Computed values

Formula; Space group; System; Theory; Remark; Result; experiment
KH8N3; C2221; -; HSE06; -; "a 7.129 Å; unit-cell parameter b 9.953 Å; c 6.691 Å"; a = 6.839, b = 9.953, c = 6.59 Å (on the paper's own axes)
TaSi2; P3112; Bi substituting for Ta, 1 in 9; r2SCAN; -; "a 4.823 Å; c 6.717 Å; average distance from the impurity site to the 10 nearest atoms 2.888 Å; ΔV/V (per-atom volumes) 4.365 %"; -
Pt3Al; I4/mcm; -; r2SCAN; -; "a 5.472 Å; c 7.882 Å"; -
Sr2Ag4GaSn3; C222; -; PBEsol; doubtful: the k-mesh, or the interpolation on it, may be too coarse; "a 6.372 Å; unit-cell parameter b 6.405 Å; c 11.65 Å"; -
palladium nickel sulfide PdNi2S4; I41/amd, #141; Ni-site Co, 1/8 substitution; PBEsol; -; "a 6.732 Å; c 9.522 Å; average distance from the impurity site to the 6 nearest atoms 2.221 Å; ΔV/V (per-atom volumes) -0.508 %"; -
Y-Rh-Pt compound Y5Rh2Pt; Fmmm, #69; -; r2SCAN; -; "a 10.45 Å; unit-cell parameter b 10.45 Å; c 13.93 Å"; -
thallium indium fluoride TlInF3; I4/mmm, #139; -; HSE06; -; "a 4.344 Å; c 20.41 Å; volumetric mass density 6.490 g/cc; nearest-neighbor distance averaged over all atoms 2.295 Å; smallest interatomic separation 2.098 Å"; -
titanium cobalt silicide Ti4Co7Si6; Im-3m, #229; -; r2SCAN; -; a 7.432 Å; -
V3Al; Pm-3n; Cr substituting for Al, 1 in 8; r2SCAN; -; "a 4.776 Å; average distance from the impurity site to the 12 nearest atoms 2.629 Å; ΔV/V (per-atom volumes) -0.635 %"; -
Pd2AuSi4; R-3m; Al substituting for Si (7-fold site), 1 in 28; r2SCAN; -; "a 3.887 Å; c 26.29 Å; average distance from the impurity site to the 7 nearest atoms 2.597 Å; ΔV/V (per-atom volumes) 0.148 %"; -
Mo2GaC MAX phase; P63/mmc; Se substituting for C, 1 in 8; r2SCAN; -; "a 3.097 Å; c 13.24 Å; average distance from the impurity site to the 6 nearest atoms 2.500 Å; ΔV/V (per-atom volumes) 3.817 %"; -
Ta-Nb-In compound TaNbIn; I4mm, #107; In-site Ga, 1/9 substitution; r2SCAN; -; "a 3.491 Å; c 9.347 Å; average distance from the impurity site to the 10 nearest atoms 2.923 Å; ΔV/V (per-atom volumes) -1.276 %"; -
W-Rh-Co compound W2RhCo; I4/mmm, #139; Co-site Cu, 1/8 substitution; r2SCAN; -; "a 3.790 Å; c 7.707 Å; average distance from the impurity site to the 12 nearest atoms 2.712 Å; ΔV/V (per-atom volumes) 0.369 %"; -
indium gallium aluminum nitride In4GaAl3N8; P3m1, #156; Al-site Sn (site 3 of 3), 1/9 substitution; r2SCAN; -; "a 3.346 Å; c 21.99 Å; average distance from the impurity site to the 4 nearest atoms 2.132 Å; ΔV/V (per-atom volumes) 1.844 %"; -
Fe-Co-Pt compound FeCo2Pt; P4/mmm, #123; Co-site Ni, 1/16 substitution; PBEsol; -; "a 3.634 Å; c 3.613 Å; average distance from the impurity site to the 12 nearest atoms 2.570 Å; ΔV/V (per-atom volumes) -0.016 %"; -
hafnium zirconium titanium nitride Hf3Zr3TiN7; I4mm, #107; N-site P (site 5 of 7), with 14.3% phosphorus; r2SCAN; -; "a 3.236 Å; c 34.12 Å; average distance from the impurity site to the 6 nearest atoms 2.656 Å; ΔV/V (per-atom volumes) 10.50 %"; -
barium zirconium titanium oxide Ba2ZrTiO6; Fm-3m, #225; Ti-site In, 1/4 substitution; r2SCAN; -; "a 8.261 Å; average distance from the impurity site to the 6 nearest atoms 2.117 Å; ΔV/V (per-atom volumes) 2.604 %"; -
alpha-Ti3C2Si; -; Si-site Nb, 1/8 substitution; r2SCAN; -; "a 3.060 Å; c 17.89 Å; average distance from the impurity site to the 6 nearest atoms 2.785 Å; ΔV/V (per-atom volumes) 0.724 %"; -
ordered YAs0.5Sb0.5; R-3m, #166; Y-site Pb, 1/14 substitution; r2SCAN; -; "a 4.255 Å; c 21.10 Å; average distance from the impurity site to the 6 nearest atoms 3.120 Å; ΔV/V (per-atom volumes) 1.363 %"; -
rhombohedral yttrium oxychloride; -; O-site F, 1/8 substitution; HSE06+D3; -; "a 3.806 Å; c 28.24 Å; average distance from the impurity site to the 4 nearest atoms 2.417 Å; ΔV/V (per-atom volumes) 1.111 %"; -
majindeite (Mg2Mo3O8); -; Mo-site La, 1/6 substitution; r2SCAN; doubtful: the cells may differ in a second way, such as a distortion that only some of them made, so their differences needn't come from the stated change; "a 5.932 Å; c 10.07 Å"; -
TiAl3-type Pd3In; -; Pd-site Sn (site 2 of 2), 1/24 substitution; r2SCAN; -; "a 4.075 Å; c 7.848 Å; average distance from the impurity site to the 12 nearest atoms 2.865 Å; ΔV/V (per-atom volumes) 1.441 %"; -
Y-Zn-Ga compound YZn2Ga2; I4/mmm, #139; Y-site La, with 20% lanthanum; r2SCAN; doubtful: the k-mesh, or the interpolation on it, may be too coarse; "a 4.131 Å; c 10.70 Å"; -
Co3Se4; I41/amd; -; r2SCAN; -; "a 6.921 Å; c 9.794 Å"; -
Nb2CN; P-6m2, #187; N-site O (site 2 of 2), 1/12 substitution; r2SCAN; -; "a 3.003 Å; c 17.23 Å; average distance from the impurity site to the 6 nearest atoms 2.274 Å; ΔV/V (per-atom volumes) 0.120 %"; -
Mn-Fe-Pt compound MnFe2Pt; I4/mmm, #139; Fe-site Ni, 1/18 substitution; PBEsol; not the ground state; "a 3.590 Å; c 7.895 Å; average distance from the impurity site to the 12 nearest atoms 2.608 Å; ΔV/V (per-atom volumes) -0.329 %"; -
2H-silicon carbide; P63mc, #186; Si-site Pb, with 6.25% lead; HSE06; -; "a 3.107 Å; c 5.102 Å; average distance from the impurity site to the 4 nearest atoms 2.159 Å; ΔV/V (per-atom volumes) 3.667 %"; -
La-Co compound LaCo2; P6/mmm, #191; La-site Lu, 1/8 substitution; PBEsol; -; "a 3.865 Å; c 4.135 Å; average distance from the impurity site to the 12 nearest atoms 2.995 Å; ΔV/V (per-atom volumes) -1.805 %"; -
In2S3; P1; Sb substituting for S (site 2 of 3), 1 in 21; rVV10; -; "a 3.901 Å; unit-cell parameter b 3.944 Å; c 9.259 Å; average distance from the impurity site to the 3 nearest atoms 2.865 Å; ΔV/V (per-atom volumes) 1.619 %"; -
zirconium tantalum carbide ZrTa5C6; P2/m, #10; -; r2SCAN; -; "a 4.507 Å; unit-cell parameter b 4.507 Å; c 7.111 Å"; -
Sr2TaNO3; Cmcm, #63; N-site P, with 16.7% phosphorus; HSE06; -; "a 12.30 Å; unit-cell parameter b 5.966 Å; c 5.887 Å; average distance from the impurity site to the 2 nearest atoms 2.319 Å; ΔV/V (per-atom volumes) 4.846 %"; -
strontium lanthanum zirconium oxide SrLa2ZrO6; R3, #146; Zr-site vanadium, 1/4 substitution; HSE06; -; "a 5.975 Å; c 15.16 Å; average distance from the impurity site to the 6 nearest atoms 1.982 Å; ΔV/V (per-atom volumes) -2.219 %"; -